Ag, (111) facet, 4.8 Å thick film; SCAN; work function 4.65 eV [measured: work function 4.46 eV ((111) face)]
HfZrAs3Se (Cmm2, #35), point defect P_As (5-fold site), at a (110) biaxial strain of +3% (ordered structure's axes), site fraction 1/12; PET-OMat-S (machine-learned potential); substitutional energy -0.06 eV
CsCl-type RuAl, (110) facet, 4.2 Å thick film; PBE; near-Fermi-level density of states (DOS, window half-width ≈ 0.2 eV) 1.559 states/eV per atom
α-Si3N4; LDA (remark: doubtful: it includes the strain energy of another functional's geometry); ΔHf -1.62 eV/atom [measured: formation enthalpy -1.26 eV/atom (α)]
C (R-3m, #166), two-dimensional crystal, 2-layer stack; LDA; cleaving energy 0.20 J/m^2
ordered InSe0.5S0.5 (Pm, #6); PBE+D3(BJ); CBM effective mass 0.10 m_e
Ti3SnO8 (P3m1); SCAN (remark: doubtful: it includes the strain energy of another functional's geometry); mixing energy relative to TiO2 and SnO2 in the P63/mmc structure -10.35 meV per atom
β-GaN; r2SCAN; longitudinal sound velocity vl (polycrystalline) 7.534 km s⁻¹; vt (polycrystal) 4.294 km s⁻¹; Debye temperature from elastic constants 631.7 K [measured: GaN (P63mc): transverse speed of sound 4.444 km/s (single crystal, average of measured single-crystal elastic constants); GaN (wurtzite, P63mc): longitudinal speed of sound 8 km/s, Debye temperature 600 K]
rhombohedral CsGeBr3; r2SCAN; cell volume per atom 36.4 Å3/atom
HfSnS2Se2 (Pm, #6), two-dimensional crystal, 1-layer; LDA (remark: doubtful: it includes the strain energy of another functional's geometry); ΔHf -0.86 eV/atom
ordered CdSe0.25Te0.75 (Cm, #8), (010) facet, 6.9 Å thick film; PBE; average nearest-neighbor distance 2.740 Å; height difference between the highest and lowest nuclei in the film 5.064 Å; smallest interatomic separation 2.613 Å
Pt2GeSi (P21/m), As substituting for Si, 1 in 8; PBEsol; substitutional energy 1.23 eV
In5AlSb6 (Pm, #6); LDA; calculated occupied-unoccupied gap 0.023 eV
CsCl-type CsI (Pm-3m, #221), (110) facet, 12.7 Å thick film; PBE; electron affinity 1.42 eV [measured: CsI (Pm-3m): electron affinity 0.1 eV]
Ni3Al5 (P4/mmm, #123), point defect H_i[0], Al-rich environment, 32 atoms per supercell; PET-OMAD-S (machine-learned potential); formation enthalpy 0.53 eV
Ti5CN4 (R-3m, #166), point defect V_N[0] (site 2 of 2), 40-site supercell, all Δμ = 0 relative to the elemental phases; MACE-MPA-0 (machine-learned potential); formation enthalpy 2.68 eV